{"formula": "kesterite CZGSe", "xc": "CHGNet 0.3.0 (machine-learned potential)", "V/N [Å^3/atom]": 22.6, "experimental value": "Cu2ZnGeSe4 (I-42m): volume = 21.73 Å³/atom (diffraction)"}